We ran PET-OMAD-S (machine-learned potential) on TiSiC2 (P3m1) (+1% [0001] uniaxial strain) and found that its Tr(κL)/3 at 300 K is 84.76 W/m·K, its in-plane (⊥ c) lattice thermal conductivity at 300 K is 101.9 W/m·K, its κL along the c axis at 300 K is 50.56 W/m·K and its average κL at 300 K (isotopically pure) is 92.24 W/m·K. When LiBGeSe4 (I-4) is calculated with PET-OMat-S+D3(BJ) (machine-learned potential), the lowest optical phonon frequency at Γ (imaginary shown as negative) is 71.44 cm⁻¹, the Tr(κL)/3 at 300 K is 4.490 W/m·K, the in-plane (⊥ c) lattice thermal conductivity at 300 K is 4.114 W/m·K, the κL along the c axis at 300 K is 5.242 W/m·K and the average κL at 300 K (isotopically pure) is 4.605 W/m·K. We ran AM05 on L12 In3Y and found that its N(E) within ~0.2 eV of EF is 0.472 states/eV per atom. When rock-salt ZrC (Fm-3m) is calculated with DFT-PBE, the N(E) within ~0.2 eV of EF is 0.154 states/eV per atom and the Fermi velocity averaged over the Fermi surface is 5.622 10⁵ m/s. We ran EAM (force field) on Pt2CuAl (P3m1) and found that its lowest optical phonon frequency at Γ (imaginary shown as negative) is 57.06 cm⁻¹. When fluorite-type BaCl2 is calculated with DFT-PBEsol, the computed Eg^dir is 5.491 eV. When SnSi3 (P3m1) (lattice fixed to that of GeSi3) is calculated with DFT (LDA) (remark: doubtful), the N(E) within ~0.2 eV of EF is 0.089 states/eV per atom. We ran DFT-PBEsol on Al2InP2As (I-4m2) ((001) biaxial strain, ε = -1.5%) and found that its lowest optical phonon frequency at Γ (imaginary shown as negative) is 76.56 cm⁻¹, its Tr(κL)/3 at 300 K is 24.82 W/m·K, its in-plane (⊥ c) lattice thermal conductivity at 300 K is 28.56 W/m·K and its average κL at 300 K (isotopically pure) is 24.88 W/m·K. When A15 SnV3 is calculated with DFT-PBEsol, the lattice constant a is 4.901 Å, the D_calc is 7.662 g/cm³ and the mean nearest-neighbour (NN) spacing is 2.523 Å. Experiment gives SnV3 (Pm-3n) a = 4.96 Å (beta-W type, polycrystal, X-ray diffraction). We ran DFT-PBEsol on BiTlS2 (R-3m) (6 GPa) and found that its V/N is 24 Å³/atom. When BiTlS2 (R-3m) at ambient pressure is measured, the volume is 26.59 Å³/atom (295 K, diffraction). When TiCuAg (P3m1) is calculated with DFT-r2SCAN, the formation energy per atom is 0.1 eV/atom. We ran PET-OMAD-S (machine-learned potential) on Na3Y2LuS6 (C2/m) and found that its B0 is 45 GPa. We ran DFT-r2SCAN on B2 RuTi (Pm-3m) (4.5 GPa) and found that its electron-phonon coupling parameter is 0.129 and its mean free path le of conduction electrons at 300 K is 38.08 nm. We ran PET-OMat-S (machine-learned potential) on rock-salt CaS (Fm-3m) (+1.6% (111) biaxial strain, out-of-plane dimension fixed) and found that its strain energy per atom is 4.682 meV atom⁻¹ and its average in-plane normal stress (+ tensile, − compressive) is 1.942 GPa. When half-Heusler NiYSb (-1.5% [001] uniaxial strain) is calculated with GW (G₀W₀@PBE), the computed band gap is 0.8 eV. When ZnMgS2 (P-4m2) is calculated with DFT (LDA), the computed band gap is 2.4 eV. When InN (5 GPa) is calculated with GFN1-xTB (tight binding), the V/N is 16 Å³/atom. As measured, InN (P63mc) at ambient pressure has a volume of 15.39 Å³/atom (diffraction). When ilmenite-type MgGeO3 (12 GPa) is calculated with DFT-PBEsol, the volume change is -5.792 %. When W2VTa (P4/mmm) is calculated with DFT-r2SCAN, the C13 is 194.0 GPa, the C33 is 377.6 GPa, the C44 is 57.32 GPa, the Drude plasma energy ħω_p averaged over directions is 7.691 eV, the in-plane Drude plasma frequency is 7.688 eV and the Drude ħω_p (c-axis component) is 7.696 eV. We ran PET-OMAD-S+D3(BJ) (machine-learned potential) on wurtzite ZnTe (P63mc) and found that its V/N is 27 Å³/atom. Experiment gives ZnTe (P63mc) a volume of 27.59 Å³/atom (diffraction). When AlB3N4 (P-43m) is calculated with DFT (LDA), the formation energy per atom is -1.4 eV/atom. We ran DFT (LDA) on C15 BiAu2 and found that its N(E) within ~0.2 eV of EF is 0.226 states/eV per atom. When defect chalcopyrite Ga2ZnS4 (I-4) is calculated with GLLB-SC, the computed band gap is 4.0 eV. When Li7NaSe4 (P-43m) is calculated with DFT (LDA), the harmonic mean of the directional hole effective masses is 0.609 m0, the largest normal-mode wavenumber at the simulation cell's Brillouin-zone center is 467.6 cm⁻¹ and the E_mix (ref. Li2Se and Na2Se, both Fm-3m) is 22.39 meV atom⁻¹. We ran PBE0 on AlBNAs (R3m) and found that its computed band gap is 1.7 eV. When Mo3ZrN4 (P-6m2) is calculated with DFT-r2SCAN, the lowest optical phonon frequency at Γ (imaginary shown as negative) is 97.85 cm⁻¹. We ran DFT-PBEsol on AlBN2 (R3m) ((0001) biaxial strain, ε = -1.5%) and found that its C33 is 722.6 GPa, its C44 is 108.6 GPa, its strain energy per atom is 7.193 meV atom⁻¹, its average in-plane normal stress (+ tensile, − compressive) is -9.531 GPa, its Poisson's ratio νH in the Hill approximation is 0.271 and its isotropic aggregate VP is 11.87 km s⁻¹. We ran PBEsol+SOC on AlBAs2 (P-4m2) (+2% (001) biaxial strain, out-of-plane dimension fixed) (remark: doubtful) and found that its electron effective mass m* is 0.21 m0. When BeTa2 (I4/mcm) is calculated with DFT-PBEsol, the N(E) within ~0.2 eV of EF is 0.683 states/eV per atom, the arithmetic mean of the Voigt and Reuss shear moduli is 114.7 GPa, the Hill-averaged Young's modulus is 288.0 GPa, the C11 is 329.7 GPa, the C12 is 127.3 GPa and the C13 is 146.7 GPa. We ran EAM (force field) on Pt (Fm-3m) (-0.8% uniaxial strain along [110]) and found that its strain energy per atom is 0.330 meV atom⁻¹ and its stress along the uniaxial loading direction (positive for tension) is -0.893 GPa. We ran DFT (LDA) on Li3Sb (Fm-3m) (-0.5% [111] uniaxial strain) and found that its computed Eg^dir is 2.756 eV. When Li3Sb (Fm-3m) is measured, the smallest direct gap is 3.1 eV (film, optical). When Al5CuTaW (P4/mmm) is calculated with DFT-PBE, the computed band gap is 0.0 eV.